Simulation summary

With PBEsol+D3, we obtain for PbSiGe$_{6}$ in Amm2, orthorhombic (remark: doubtful: the k-mesh, or the interpolation on it, may be too coarse) a D(E) averaged from about 0.2 eV below to about 0.2 eV above E$_{F}$ of 0.066 states/eV per atom.
With DFT (PBEsol), we obtain for ZrSi$_{3}$O$_{8}$ in Cmmm, orthorhombic (remark: doubtful; without LO-TO splitting) a highest optical phonon frequency at Γ of 897 1/cm.
Calculations on CoPdOSe in R3m, rhombohedral with DFT (r2SCAN) yield a D(E) averaged from about 0.2 eV below to about 0.2 eV above E$_{F}$ of 0.454 states/eV per atom and an average electron speed at the Fermi level of 2.772 10⁵ m/s.
With DFT (PBE), we obtain for PbCo$_{6}$Sb in P4/mmm, tetragonal (remark: doubtful) a formation energy from the elements of 0.3 eV per atom.
With DFT (LDA), we obtain for Zr$_{2}$Cr$_{2}$C$_{3}$Si in P3m1, trigonal a formation energy from the elements of -0.3 eV per atom.
With DFT (r2SCAN), we obtain for B$_{4}$N$_{3}$P in P$\bar{4}$3m, cubic an elastic stiffness c44 of 309.5 GPa, an isotropic Poisson ratio (VRH) of 0.140, an estimated Vickers hardness (empirical correlation) of 41.52 GPa, an isotropic aggregate V$_{P}$ of 14.13 km/s, a transverse wave speed c$_{T}$ in a polycrystalline solid of 9.142 km/s and an elastic Debye temperature θ$_{D}$ of 1537 K.
Calculations on Zr6CN5 in C2/m (+0.5% biaxial strain in the (010) plane) with DFT (PBE) yield a D(E) averaged from about 0.4 eV below to about 0.4 eV above E$_{F}$ of 0.301 states/eV per atom, a total energy per atom referenced to zero strain of 1.082 meV atom⁻¹ and a mean in-plane normal stress in the tension-positive convention of 2.845 GPa.
Calculations on Li$_{4}$NCl in R$\bar{3}$m, rhombohedral (biaxially strained by -3% in the (0001) plane, cell otherwise fixed) with DFT (PBEsol) (remark: doubtful) yield a hole effective mass (harmonic mean over directions) of 0.982 m_e.
With r²SCAN+D3(BJ), we obtain for Zn$_{3}$CdSe$_{4}$ in P$\bar{4}$3m, cubic a V/N of 24 Å³ per atom.
With optB86b-vdW, we obtain for AlSc$_{3}$N$_{4}$ in R$\bar{3}$m, rhombohedral (+1.5% (10$\bar{1}$0) biaxial strain) a theoretical smallest direct gap of 1.417 eV.
With PBE+D3(BJ), we obtain for PbCdSSe in P-6m2 a V/N of 32 Å³ per atom.
Calculations on Si$_{3}$C in P3m1, trigonal (+0.8% (0001) biaxial strain) with GFN1-xTB (tight binding) yield a D(E) averaged from about 0.4 eV below to about 0.4 eV above E$_{F}$ of 0.171 states/eV per atom, a total energy per atom referenced to zero strain of 1.474 meV atom⁻¹ and a mean in-plane normal stress in the tension-positive convention of 1.801 GPa.
Calculations on In in Pm$\bar{3}$m, cubic with DFT (PBEsol) yield a V/N of 28 Å³ per atom. In the lab, In (I4/mmm) shows a volume of 26.14 Å³/atom (diffraction).
Calculations on Nb$_{3}$W in P2/m, monoclinic with DFT (PBEsol) yield a lowest Γ-point phonon frequency excluding acoustic modes (imaginary reported as negative) of 136.8 1/cm.
Calculations on β-FeB (-2% (001) biaxial strain) with MACE-MPA-0 (machine-learned potential) yield a total energy per atom referenced to zero strain of 10.02 meV atom⁻¹ and a mean in-plane normal stress in the tension-positive convention of -10.72 GPa.
With DFT (PBE), we obtain for TaAlO$_{4}$ in Cmc2$_{1}$, orthorhombic (biaxially strained by +2.25% in the (001) plane, cell otherwise fixed) an electron band mass of 2.13 m_e.
Calculations on Sn$_{2}$GePb in I2$_{1}$2$_{1}$2$_{1}$, orthorhombic with PET-OMat-S (machine-learned potential) yield a formation energy from the elements of 0.1 eV per atom.
With rev-vdW-DF2, we obtain for B2 AlSc (same cell size and shape as ScPt) an isotropic Poisson ratio (VRH) of 0.286.
Calculations on Ga$_{3}$InAs$_{2}$Sb$_{2}$ in Cmm2, orthorhombic (-1% (001) biaxial strain) with SevenNet-0 (machine-learned potential) yield a total energy per atom referenced to zero strain of 1.048 meV atom⁻¹ and a mean in-plane normal stress in the tension-positive convention of -0.595 GPa.
With DFT (PBEsol), we obtain for CoNi3Si4 in Pm (remark: doubtful: it includes the strain energy of another functional's geometry) a formation energy from the elements of -0.6 eV per atom.
With SevenNet-l3i5+D3(BJ) (machine-learned potential), we obtain for Al2PSb in R3m a V/N of 24 Å³ per atom.
With DFT (LDA), we obtain for InAs in P63mc (on the lattice of InP) (remark: doubtful: the gap is so narrow that the bands may be inverted) an electron band mass of 0.02 m_e. In experiments on InAs (phase not stated), the electron mass is 0.023 m_e (single crystal, 77 K, n-type, band-edge mass extrapolated to zero field, infrared cyclotron resonance).
Calculations on Sc2InAl3N6 in Cm (-3% biaxial strain in the (001) plane) with DFT (r2SCAN) yield an electron band mass of 0.58 m_e.
Calculations on ZrHf$_{2}$S$_{6}$ in R$\bar{3}$, rhombohedral (+2% (0001) biaxial strain) with PBE+D3(BJ) yield a theoretical smallest direct gap of 1.546 eV.